Q: What does HSE12s+SOC give for Ta$_4$Nb$_2$C$_3$ (space group P3m1)?
A: The density of states within about 0.2 eV of the Fermi level is 0.166 states/eV per atom.

Q: What does r2SCAN+rVV10 give for FeTaO$_4$ (space group I$\bar{4}$m2)?
A: The largest spin moment on one atom is 3.946 μB.
Measurements on FeTaO4 (P42/mnm) find an ordered moment of 2.96 μB (for Fe, 77 K).

Q: What does HISS give for Ca$_4$N$_2$HI (space group R$\bar{3}$m)?
A: The calculated band gap is 3.45 eV.

Task: estimate the HSE06 result for MnFeB$_2$ (space group Amm2) (+3% isotropic strain within the (001) plane).
Answer: density of states within about 0.2 eV of the Fermi level 0.250 states/eV per atom, spin polarisation near the Fermi level -11.95 %, largest spin moment on one atom 3.204 μB, energy relative to the unstrained cell 20.87 meV/atom and mean in-plane stress, positive in tension 11.74 GPa

Q: What does HSE06 give for tetragonal PbTiO$_3$ (space group P4mm) (under uniaxial strain of +1.5% in the [110] direction)?
A: The calculated band gap is 2.94 eV.

Task: estimate the LDA result for CsKAg$_2$O$_4$ (space group C2) (remark: doubtful: it relaxed to a cell whose proportions differ from the given one's by over 8%).
Answer: electron effective mass 1.80 m_e

Q: What does HSE06 give for IrAg2In3 (space group P2/m) (remark: without LO-TO splitting)?
A: The highest zone-center phonon is 182 cm-1.

Task: estimate the HSE06 result for Al$_6$As$_5$Sb (space group C222) (at a pressure of 1 GPa).
Answer: calculated smallest direct gap 1.833 eV

Task: estimate the HSE06 result for CsLi$_2$Bi (space group Pmmn) (remark: doubtful).
Answer: hole mass (harmonic mean over directions) 0.264 m_e

Task: estimate the HSE06 result for V2Fe (space group P-3m1) (at 2.5 GPa) (remark: without LO-TO splitting).
Answer: highest zone-center phonon 332 cm-1

Task: estimate the PBEsol result for CaMg2CdO4 (space group Cmmm) (-3% biaxial strain in the (001) plane) (remark: doubtful: two programs disagree under PBEsol).
Answer: static dielectric constant 25.7

Task: estimate the PBEsol result for MgZn$_3$S$_4$ (space group P$\bar{4}$3m) (remark: without LO-TO splitting).
Answer: highest zone-center phonon 362 cm-1

Task: estimate the r2SCAN+D3(BJ) result for ZrS$_2$ (space group R$\bar{3}$m) (remark: doubtful).
Answer: lattice thermal conductivity along the c axis at 300 K 2.902 W/(m K)
As measured, ZrS2 (P-3m1) has a thermal conductivity of 2.22 W/(m K).

Q: What does r2SCAN give for HgZn$_3$Se$_3$Te (space group Pmm2) (remark: without LO-TO splitting)?
A: The highest zone-center phonon is 217 cm-1.

Q: What does PET-OMAD-S (machine-learned potential) give for InGa$_2$Al$_3$As$_4$Sb$_2$ (space group Cm) (under uniaxial strain of +3% in the [100] direction)?
A: The volume is 26.0 Å³/atom.

Task: estimate the AM05 result for Rb2SnF2Cl4 (space group C2/m).
Answer: formation energy -2.06 eV/atom

Task: estimate the PBEsol result for Ga$_3$AsSb$_2$ (space group P$\bar{4}$m2) (remark: without LO-TO splitting).
Answer: highest zone-center phonon 244 cm-1

Task: estimate the MACE-MPA-0 (machine-learned potential) result for Ba$_3$Y$_4$O$_9$ (space group R3).
Answer: formation energy -3.30 eV/atom

Task: estimate the PET-OMat-S (machine-learned potential) result for HgIn$_4$Sb$_4$Se (space group R3m).
Answer: lowest optical phonon at the zone centre (negative if imaginary) 16.39 cm⁻¹

Q: What does PBEsol give for RhB$_2$ (space group Pmmn)?
A: The density of states within about 0.2 eV of the Fermi level is 0.471 states/eV per atom, the shear modulus (Hill average) is 77.50 GPa, the Young's modulus (Hill average) is 212.4 GPa, the Poisson's ratio (Hill average) is 0.370, the longitudinal speed of sound in a polycrystal is 7.040 km/s and the transverse speed of sound in a polycrystal is 3.193 km/s.

Q: What does r2SCAN give for Zr$_4$Rh$_4$Bi$_3$Sb (space group P$\bar{4}$3m)?
A: The birefringence (extraordinary less ordinary index) is 0.000.

Q: What does LAK give for BiTiO$_3$ (space group R$\bar{3}$c)?
A: The density of states within about 0.2 eV of the Fermi level is 0.369 states/eV per atom.

Q: What does optPBE-vdW give for SiGeSe4O12 (space group P-1)?
A: The energy of mixing from GeSe2O6 and SiSe2O6 in the P21/c structure is 1.569 meV/atom.

Q: What does LDA+U give for fluorite TiO$_2$ (space group Fm$\bar{3}$m)?
A: The volume is 8.9 Å³/atom.
Experimentally, TiO2 (P42/mnm) has a volume of 10.39 Å³/atom (300 K, diffraction).

Q: What does PBEsol give for SrPdNiZn (space group R3m)?
A: The resistivity times mean free path, ρλ (mean over directions) is 13.85 10⁻¹⁶ Ω m², the resistivity times mean free path, ρλ (in the basal plane) is 11.06 10⁻¹⁶ Ω m², the resistivity times mean free path, ρλ (along c) is 27.98 10⁻¹⁶ Ω m² and the Poisson's ratio (Hill average) is 0.356.

Q: What does LDA give for ZrGa2-type TiAl$_2$?
A: The calculated band gap is 0.00 eV.

Task: estimate the PBEsol result for TlK$_2$InCl$_4$ (space group P2/m).
Answer: volume 31.0 Å³/atom

Task: estimate the rMS-RPBEl result for LaPd4Zn2 (space group I4/mmm) (remark: doubtful: it includes the strain energy of another functional's geometry).
Answer: formation energy -0.63 eV/atom

Task: estimate the PBEsol result for Pd$_9$AlIn$_2$ (space group Immm).
Answer: volume 15.2 Å³/atom

Q: What does PBEsol+DMFT give for Ru$_2$NiAl$_3$ (space group P4/mmm)?
A: The largest lasting moment of a d shell in the paramagnet is 0.099 μB, the largest instantaneous moment of a d shell is 1.368 μB and the mass enhancement of the quasiparticles is 1.165.

Task: estimate the PBEsol+DMFT result for NbAuB (space group P$\bar{6}$2m) (constrained to the NbNiB lattice).
Answer: largest lasting moment of a d shell in the paramagnet 0.083 μB, largest instantaneous moment of a d shell 1.707 μB and mass enhancement of the quasiparticles 1.080

Q: What does HSE06 give for AgZn2InO4 (space group I-42m) (-2% uniaxial strain along [110])?
A: The calculated band gap is 1.18 eV.